Simulation summary

formula, space group, system, measured, method, remark, result
Hf₂Cr₃Mn, "R3̄m, #166", -, -, PBEsol, -, enthalpy of formation -0.16 eV per atom
Fe₄ZnGa₃Al₄, "Imm2, #44", -, -, PBEsol, -, average volume per atom 12.5 Å³/atom
NbB3, R-3m, -, -, PBEsol+DMFT, -, calculated band gap 0.00 eV
CsAgH3, I4/mmm, -, -, PET-OMat-S (machine-learned potential), -, G_H 6.61 GPa; Hill-averaged Young's modulus 16.27 GPa; elastic stiffness coefficient c11 19.22 GPa; elastic stiffness coefficient c12 1.25 GPa; elastic stiffness coefficient c13 7.82 GPa; elastic stiffness coefficient c33 19.95 GPa
sodium hydroselenide, "C2, #5", -, -, WC, -, conduction-band effective mass 0.34 m0
LaTiN₂, "R3̄m, #166", -, -, PET-MAD-S 1.6 (machine-learned potential), -, G_H 119.2 GPa; Hill-averaged Young's modulus 292.6 GPa; elastic stiffness coefficient c11 297.0 GPa; elastic stiffness coefficient c12 81.73 GPa; elastic stiffness coefficient c13 120.0 GPa; elastic stiffness coefficient c33 403.5 GPa
silver tetrachloroaurate, "C2/c, #15", -2% biaxial strain parallel to (001), -, PBEsol+D3(BJ), -, calculated smallest direct gap 0.517 eV
BaO₄I₂, "Ccce, #68", -, -, SevenNet-l3i5 (machine-learned potential), -, enthalpy of formation -1.01 eV per atom
Pd₂RhAl, "P4/mmm, #123", -, -, HSE06, -, elastic stiffness coefficient c13 168.4 GPa; elastic stiffness coefficient c33 257.0 GPa; elastic stiffness coefficient c44 91.07 GPa; Voigt-Reuss-Hill Poisson ratio ν_VRH 0.354; longitudinal sound speed in the polycrystalline material 5.304 km s⁻¹; polycrystalline shear wave velocity 2.521 km s⁻¹
WMnMoAl, "F4̄3m, #216", -, -, MACE-MPA-0 (machine-learned potential), -, lowest optical-branch frequency at the BZ center (negative for an imaginary mode) 141.0 cm^-1
IrAl₅, "I4/mcm, #140", -, -, r²SCAN+rVV10, -, enthalpy of formation -0.47 eV per atom
beryllium difluoride, "I4̄2d, #122", -, BeF2 (P6222): volume = 12.43 Å³/atom (diffraction), r2SCAN, -, average volume per atom 12.5 Å³/atom
MgMn₂Se₂Te, "Imm2, #44", -, -, HSE06, not the ground state, calculated band gap 2.10 eV
ordered In₀.₆Al₀.₄N, "I4̄m2, #119", -, -, PET-OMAD-S (machine-learned potential), -, elastic stiffness coefficient c44 88.11 GPa; Voigt-Reuss-Hill Poisson ratio ν_VRH 0.311; empirical Vickers hardness estimate 10.16 GPa; longitudinal sound speed in the polycrystalline material 6.484 km s⁻¹; polycrystalline shear wave velocity 3.394 km s⁻¹; Debye temperature (elastic) 476.9 K
CsBiF4, P4/mmm, -, -, r2SCAN, -, hole effective mass m_h* harmonically averaged over directions 3.716 m0
RuNi, P3m1, -, -, SevenNet-l3i5 (machine-learned potential), -, enthalpy of formation 0.14 eV per atom
AgNiP, "F4̄3m, #216", -, -, PBEsol, -, enthalpy of formation 0.04 eV per atom
GaBP₂, "P3m1, #156", +1.5% biaxial strain parallel to (0001), -, HSE06, -, calculated smallest direct gap 1.095 eV; energy relative to the unstrained structure 5.739 meV/atom; average in-plane stress (σ_xx + σ_yy)/2 (tensile > 0) 3.777 GPa
Pt₂CuSi, "P4/mmm, #123", -, -, r2SCAN, -, average volume per atom 13.7 Å³/atom
YCo2P2, I4/mmm, -2.4% biaxial strain in the (100) plane, -, vdW-DF-cx, -, calculated band gap 0.00 eV
Ga4PAsSb2, Pmm2, +1.5% uniaxial strain along [010], -, vdW-DF3-opt2, -, energy relative to the unstrained structure 1.319 meV/atom; tension-positive uniaxial stress 1.230 GPa
Sr₂Au, "Cmce, #64", lattice fixed to that of Ba₂Au, -, TPSS, -, mean density of states in a window of roughly ±0.2 eV centred on E_F 0.783 states/eV per atom
Ta₆PtAg, "Pm3̄, #200", -, -, PBEsol, -, enthalpy of formation -0.11 eV per atom
Zn2Ge3O8, C2/m, -, -, LMBJ, -, calculated band gap 4.46 eV